First-principles data

| formula | space group | case | theory | remark | result | lab value |
|---|---|---|---|---|---|---|
| SnSiC2 | P3m1 | P3m1 order with 12% unlike pairs | HSE06 hybrid DFT | - | calculated energy gap 1.61 eV | - |
| HfSiC$_2$ | P$\bar{4}$m2, no. 115 | - | DFT (PBEsol) | - | formation energy per atom 0.01 eV atom⁻¹ | - |
| InAs2AlN4 | P3m1 | - | DFT (PBE) | - | density of states within about 0.2 eV of the Fermi energy 0.113 states/eV per atom | - |
| Ga$_4$Mn | Im$\bar{3}$m, no. 229 | - | DFT (PBEsol) | doubtful | density of states within about 0.4 eV of the Fermi energy 0.372 states/eV per atom | - |
| Ag$_2$Na$_3$Cl$_5$ | C2/m, no. 12 | - | DFT (PBEsol) | - | calculated direct gap E$_g$,dir 2.526 eV | - |
| Fe$_7$Mn | Cmmm, no. 65 | (010)-plane biaxial strain: -0.5% | LDA (VWN) | - | magnetization M 1.90 μ_B/atom | - |
| TlO$_4$Cl | F$\bar{4}$3m, no. 216 | (110)-plane biaxial strain: +0.75% | SevenNet-l3i5 (machine-learned potential) | - | strain energy E$_s$ 0.134 meV atom⁻¹; half-trace of the in-plane stress tensor (compression negative) 0.143 GPa | - |
| Ag$_5$As | R32, no. 155 | - | WC | - | D(E$_F$) 0.256 states/eV per atom | - |
| Rb2PbSnF6 | P4/mmm | on the lattice of Cs2PbSnF6 | r2SCAN meta-GGA | - | mean distance to the closest neighbouring atom 2.564 Å; ⟨d⟩ from the Rb site to its 12 NNs 3.383 Å | - |
| ZrS$_2$ | - | 2D sheet | DFT (PBEsol) | - | in-plane ⟨Y$_{2D}$⟩ 75.42 N/m | - |
| ordered Cd$_{0.5}$Mg$_{0.5}$Te | P3m1, no. 156 | - | DFT (PBE) | - | V/N 35.4 Å³/atom | - |
| V$_2$ZnO$_4$ | I4$_1$/amd, no. 141 | - | r2SCAN meta-GGA | - | density of states within about 0.4 eV of the Fermi energy 0.460 states/eV per atom; maximum atom-resolved spin moment 1.720 Bohr magnetons | ordered moment = 0.65 μB (for V, 1.8 K, neutron powder diffraction) |
| ordered Sn$_{0.1}$Si$_{0.4}$Ge$_{0.5}$ | R3m, no. 160 | - | DFT (PBE) | - | calculated energy gap 0.00 eV | - |
| PtCo$_2$Fe$_3$ | Cmmm, no. 65 | - | rSCAN | - | magnetization M 2.19 μ_B/atom | - |
| Pd2LiBi | P4/mmm | P4/mmm order with 33% unlike pairs | DFT (PBE) | doubtful: it includes the strain energy of another functional's geometry | energy relative to the ordered Fm$\bar{3}$m structure 107.5 meV atom⁻¹ | - |
| MoTiZr$_2$Si$_8$ | P2, no. 3 | - | DFT (PBEsol) | doubtful: it includes the strain energy of another functional's geometry | formation energy per atom -0.62 eV atom⁻¹ | - |
| B$_2$NP | P$\bar{6}$m2, no. 187 | - | r2SCAN+rVV10 | - | V/N 12.4 Å³/atom | - |
| LiAlSe2 (lithium aluminum diselenide) | R3m | - | PET-OMat-S (machine-learned potential) | - | incompressibility 32 GPa | - |
| Al4HfZrC5 | R3m | +1% biaxial strain in the (0001) plane | optB88-vdW | - | density of states within about 0.4 eV of the Fermi energy 0.158 states/eV per atom | - |
| SnSe | - | 2D sheet, biaxially strained in plane by -1% | DFT (PBEsol) | - | calculated energy gap 0.78 eV | - |
| SnTiBa$_2$O$_6$ | Pmm2, no. 25 | (100) biaxial strain, ε$_∥$ = +2.4%, ε$_⊥$ = 0 | DFT (PBE) | - | calculated direct gap E$_g$,dir 1.769 eV | - |
| V$_2$NbTaO$_{10}$ | Pm, no. 6 | - | DFT (PBE) | - | lattice parameter along the a axis 5.505 Å; b 3.453 Å; length of lattice vector c 11.87 Å; theoretical density 3.943 g/cm^3; mean distance to the closest neighbouring atom 1.788 Å; conventional unit-cell parameter β 90.05 degrees | - |
| AuScZn2 | Fm-3m | - | DFT (PBEsol) | - | density of states within about 0.2 eV of the Fermi energy 0.302 states/eV per atom; avg. Fermi velocity v$_F$ 6.486 10⁵ m/s | - |
| PdIr | P$\bar{3}$m1, no. 164 | - | PET-OMat-S (machine-learned potential) | - | V/N 14.8 Å³/atom | - |